Computed values

Compound  Symmetry  Case  expt.  Method  Remark  Result
GaTaO4 (gallium tantalate)  #65  under uniaxial strain of +3% in the [100] direction  -  r2SCAN  -  a 6.679 angstrom; cell parameter along the b axis 6.668 angstrom; lattice parameter c 3.016 angstrom; D_calc 7.779 g cm⁻³; mean nearest-neighbour (NN) spacing 1.998 angstrom; shortest Ta–neighbor distance in the first coordination shell 1.988 angstrom
Nb2SnSe6  P-3m1  -  -  HSE06+D3(BJ)  without LO-TO splitting  highest-frequency Γ mode without LO–TO splitting 315 1/cm
SnPt2La  #166  -  -  WC+SOC  -  mean density of states in a window of roughly ±0.2 eV centred on EF 0.516 states/eV per atom
Ti2HfCN2  Imm2  on the lattice of Ti2NbCN2  -  r2SCAN  -  λ 0.516; mean free path le of conduction electrons at 300 K 6.019 nm
tetragonal scheelite bismuth orthovanadate  -  under uniaxial strain of +1% in the [001] direction  unstrained BiVO4 (Pbcn): volume = 13.46 Å³/atom (diffraction)  PBEsol  -  volume per atom 12.6 A^3/atom
SnCeO4  #123  -  -  rVV10+U+SOC  -  volume per atom 12.9 A^3/atom
Mo2RuNb  #123  -  -  r2SCAN  -  in-plane ρλ product 7.473 10⁻¹⁶ Ω m²; ρ0 × λ (∥ c) 6.475 10⁻¹⁶ Ω m²
ZrLa2SrO6  #148  -  -  WC  -  computed bandgap energy 3.99 eV
CaRh2TlSi  I4mm  at 5 GPa  -  r2SCAN  without LO-TO splitting  highest-frequency Γ mode without LO–TO splitting 397 1/cm
Ga3PSb2  P3m1  -  -  r2SCAN  -  mean density of states in a window of roughly ±0.2 eV centred on EF 0.030 states/eV per atom
MoTa7  #123  -  -  HSE06  -  mean density of states in a window of roughly ±0.2 eV centred on EF 0.963 states/eV per atom
Na4H2O2BrCl  #6  -  -  r2SCAN+D4  -  computed bandgap energy 4.41 eV
LiZnPO4 (lithium zinc phosphate)  #82  -  -  r2SCAN+rVV10  doubtful: it includes the strain energy of another functional's geometry  ΔHf -2.40 eV per atom
Ca3N2 (calcium nitride)  #194  -  Ca3N2 (α, anti-bixbyite, Ia-3): band gap = 1.55 eV  HSE06  -  computed bandgap energy 1.58 eV
AlCuPdRh  #216  -  -  WC  -  mean density of states in a window of roughly ±0.2 eV centred on EF 0.277 states/eV per atom; Fermi velocity averaged over the Fermi surface 6.314 10⁵ m/s
Ni2InSi2  #139  -  -  PET-OMat-S (machine-learned potential)  -  ΔHf -0.17 eV per atom
Mn2PdGe  P4/mmm  -  -  PBEsol  -  polycrystalline P-wave velocity 4.976 km/s; vt (polycrystal) 2.663 km/s; Debye temperature derived from elastic moduli 375.0 K
Mg3RbCs2H9  #166  uniaxially strained by -3% along [11-20], zero transverse strain  -  SG4  -  E_strained − E_unstrained 2.626 meV per atom; σ (uniaxial, tension positive) -1.703 GPa
BeZnPb2As4  I-42m  -  -  PET-OMAD-S (machine-learned potential)  metallic, and in good metals electrons carry most of the heat; the lattice part leaves out scattering by electrons, so may be too high  lowest zone-centre optic mode frequency (negative when imaginary) 47.46 1/cm; direction-averaged lattice contribution to the thermal conductivity at 300 K 7.092 W/mK; κ_lat ⊥ c at 300 K 8.038 W/mK; c-axis component of the lattice thermal conductivity tensor at 300 K 5.201 W/mK; average κL at 300 K (isotopically pure) 7.141 W/mK
RuCo4Al5  P4/mmm  -  -  r2SCAN  -  computed bandgap energy 0.00 eV
Hg3Mn5S8  #156  -  -  r2SCAN  not the ground state  ΔHf -0.75 eV per atom
AlIn3As3Sb  #25  external pressure of 2 GPa  -  mBJ  -  computed bandgap energy 0.67 eV
Sn2CaSe3  #71  -  -  HSE06  -  lowest zone-centre optic mode frequency (negative when imaginary) -41.99 1/cm
Al2GaSb3  #156  external pressure of 8 GPa  -  LDA  -  volume per atom 25.2 A^3/atom
In5N4As  #44  -  -  r2SCAN+rVV10  -  ΔHf -0.08 eV per atom
MoP (molybdenum phosphide)  #194  -  MoP (P-6m2): volume = 14.35 Å³/atom (diffraction)  r2SCAN  -  volume per atom 14.5 A^3/atom
Hf4GeSi  #97  -  -  SG4  -  ΔHf -0.81 eV per atom
Rb3KI4  Cmmm  -  -  r2SCAN+D4  -  ΔHf -1.88 eV per atom
BiCoSe  #31  -  -  PET-OMat-S (machine-learned potential)  -  VRH shear modulus G 51.94 GPa; polycrystalline Young's modulus (Hill) 131.7 GPa; isotropic Poisson ratio (VRH) 0.268; polycrystalline P-wave velocity 4.139 km/s; vt (polycrystal) 2.332 km/s; Debye temperature derived from elastic moduli 284.1 K
Ag2RbH2F  #139  -  -  HSE06  doubtful  electron effective mass 0.53 m0
GaP (gallium(III) phosphide)  #87  external pressure of 1 GPa  GaP (F-43m) at ambient pressure: volume = 20.24 Å³/atom (diffraction)  SOGGA  -  volume per atom 17.0 A^3/atom
ZrSc3As2  #115  in the Sc3ZrSb2 lattice  -  LDA  -  mean density of states in a window of roughly ±0.2 eV centred on EF 0.891 states/eV per atom